First-principles data

We ran HSE on ordered In0.5Ga0.5As [P3m1] and found that its calculated energy band gap is 0.43 eV. When In0.5Ga0.5As (alloy, F-43m) is measured, the band gap is 0.75 eV.

When willemite-II Si3N4 is calculated with r2SCAN+D4, the calculated energy band gap is 4.72 eV. In the lab, Si3N4 (Fd-3m) shows a band gap of 4.85 eV (powder, soft X-ray emission and absorption).

When BiSb [R3m] is calculated with LDA (VWN), the calculated energy band gap is 0.00 eV.

We ran GGA-PBE on Zn5MgO6 [P3m1] (+1% (0001) biaxial strain) and found that its calculated energy band gap is 0.97 eV.

We ran GLLB-SC on Cd3BeS2Se2 [P3m1] (+1% (11-20) biaxial strain) and found that its calculated energy band gap is 1.84 eV.

When ZrSiO4 [Cmmm] is calculated with GW (G0W0 from PBE), the calculated energy band gap is 3.13 eV. As measured, ZrSiO4 (phase not stated) has a band gap of 6.5 eV.

When Zr2SiGeO8 [Imm2] is calculated with HSE03, the calculated energy band gap is 3.86 eV.

We ran DFT-LDA on rutile SnO2 and found that its calculated energy band gap is 1.16 eV. As measured, it has a band gap of 3.6 eV (bulk).

When tetragonal perovskite TiBaO3 (-4.5% uniaxial deformation along [001]) is calculated with B3LYP, the calculated energy band gap is 3.48 eV. In experiments on unstrained TiBaO3 (perovskite, P4mm), the band gap is 3.3 eV (approximate).

We ran GGA-PBEsol on AuSbV2O7 [C2] (+3% (001) biaxial strain) and found that its calculated energy band gap is 1.92 eV.

We ran HSE on GaIn2YO6 [R3] (-1% uniaxial deformation along [1-100]) and found that its calculated energy band gap is 3.52 eV.

When SnV3Nb3Ge [Pmm2] is calculated with TPSS, the calculated energy band gap is 0.00 eV.

We ran r²SCAN on PbSnNi3S2 [R-3m] (+3% (0001) biaxial strain) and found that its calculated energy band gap is 0.00 eV.

When Ga2InP3 [R3] (external pressure of 4.5 GPa) is calculated with GW (G0W0 from PBE), the calculated energy band gap is 1.80 eV.

When Mg2GeSiN4 [I-4] (at 2.5 GPa) is calculated with HSE06@PBE, the calculated energy band gap is 4.82 eV.

We ran HSE on HfO2 [Pbcn] and found that its calculated energy band gap is 6.44 eV. As measured, HfO2 (monoclinic, P21/c) has a band gap of 5.8 eV.

We ran LDA+SOC on NaCl-type NaBr (external pressure of 4.5 GPa) and found that its calculated energy band gap is 4.14 eV. When NaBr (rock-salt, Fm-3m) at ambient pressure is measured, the band gap is 7.5 eV (approximate).

When K2ZnSiH8 [P3m1] is calculated with r2SCAN+D3(BJ), the calculated energy band gap is 2.69 eV.

When Ru2CSi [P2_1] is calculated with GGA-PBEsol, the calculated energy band gap is 0.00 eV.

We ran GGA-PBE on h-BN [P63/mmc] (at 0.5 GPa) and found that its calculated energy band gap is 3.38 eV. Experimentally, BN (hexagonal, P63/mmc) at ambient pressure has a band gap of 6.4 eV (approximate).

We ran DFT-LDA on ReMo3S4Se4 [P3m1] (+1% (0001) biaxial strain) and found that its calculated energy band gap is 0.00 eV.

We ran PBE0@PBE on tetragonal WO3 [P4/ncc] and found that its calculated energy band gap is 3.43 eV. Experiment gives WO3 (P21/c) a band gap of 2.8 eV (approximate).

We ran HSE03 on ordered Ga0.5Al1.5O3 [R-3] and found that its calculated energy band gap is 6.35 eV. Experiment gives Ga0.5Al1.5O3 (alloy, R-3c) a band gap of 7.88 eV (film, XPS energy-loss onset).

When NaCuO [I4/mmm] is calculated with PBEsol+U, the calculated energy band gap is 1.54 eV.